Calculated properties

Within HSE06@PBE, ordered CdSe0.2Te0.8 in Cm is found to have a theoretical band-gap energy of 1.0 eV. Experiment gives CdSe0.2Te0.8 (alloy, F-43m) a band gap of 1.43 eV (photoluminescence).

Within HSE06@PBE, a nanosheet of BiSbI6 in P312 (3 ML) is found to have a theoretical band-gap energy of 2.6 eV.

BiSb3STe5 in Cm was studied in r2SCAN0+D4, where its theoretical band-gap energy equals 1.1 eV.

A (100)-oriented surface of ordered Ge0.5Si0.5O2 in P-42_1m (4.3 Å thick film) was studied in HSE06@PBE, where its theoretical band-gap energy equals 5.0 eV.

Within HSE06@PBE, Lu2Y2N3F3 in Pm is found to have a theoretical band-gap energy of 3.1 eV.

A (11-20)-oriented surface of GaAlPSb in P3m1 (4.1 Å thick film) was studied in HSE06, where its theoretical band-gap energy equals 2.3 eV.

A nanosheet of Nb2CS2 in R-3m (3 ML) was studied in PBE+D3(BJ), where its theoretical band-gap energy equals 0.0 eV. Measurements on bulk Nb2CS2 (MXene) find a band gap of 0 eV (a metal, no gap).

A nanosheet of SnPtSe4 was studied in PBEsol, where its theoretical band-gap energy equals 0.8 eV.

ZrSiC2 in P3m1 was studied in PBE0@PBE, where its theoretical band-gap energy equals 2.0 eV.

Within HSE06, ScSbSe2Te in R3m is found to have a theoretical band-gap energy of 0.8 eV.

Within r²SCAN, InGa4AsP4 in I-4 is found to have a theoretical band-gap energy of 1.9 eV.

Within HSE06@PBE, a (110)-oriented surface of zinc telluride (19.7 Å thick film) is found to have a theoretical band-gap energy of 2.2 eV. Experiment gives bulk ZnTe (F-43m) a band gap of 2.26 eV.

Li4AlTaO6 in Amm2 was studied in PBE0@PBE, where its theoretical band-gap energy equals 5.8 eV.

The (100) surface of In2PAs in Pmn21 (8.6 Å film) was studied in HSE06, where its theoretical band-gap energy equals 1.6 eV.

A (110)-oriented surface of CoCuAl2 in P4/mmm (10.2 Å thick film) was studied in r²SCAN, where its theoretical band-gap energy equals 0.0 eV.

BaSrHf2O6 in I-42m was studied in LDA, where its theoretical band-gap energy equals 3.8 eV.

Within HSE06, a (100)-oriented surface of ordered Hf0.5Zr0.5Se2 in I-4m2 (5.3 Å thick film) is found to have a theoretical band-gap energy of 1.6 eV.

Within PBE, ordered Ge1.5Sn1.5N4 in Pm is found to have a theoretical band-gap energy of 0.5 eV.

A (11-20)-oriented surface of CdHgSSe in R3m (8.5 Å thick film) was studied in SCAN, where its theoretical band-gap energy equals 1.3 eV.

A (11-20)-oriented surface of ordered Hg0.5Zn0.5S in P3m1 (6.0 Å thick film) was studied in HSE06@PBE, where its theoretical band-gap energy equals 2.7 eV.

carbon in Fd-3m was studied in LDA, where its theoretical band-gap energy equals 4.1 eV. In experiments on it, the band gap is 5.5 eV (diamond, bulk).

A (11-20)-oriented surface of ordered Mg0.5Cd0.5Se in P3m1 (8.6 Å thick film) was studied in HSE06@PBE, where its theoretical band-gap energy equals 2.8 eV.

A nanosheet of tetradymite-type Sb2SeTe2 in R-3m (1 layer thick) was studied in HSE03, where its theoretical band-gap energy equals 0.9 eV. In the lab, bulk Sb2SeTe2 (R-3m) shows a band gap of 0.34 eV (296 K, optical transmission).

Within HSE06@PBE, a (010)-oriented surface of hafnium orthosilicate in Cmmm (9.8 Å thick film) is found to have a theoretical band-gap energy of 3.0 eV. As measured, bulk HfSiO4 (amorphous) has a band gap of 6.0 eV.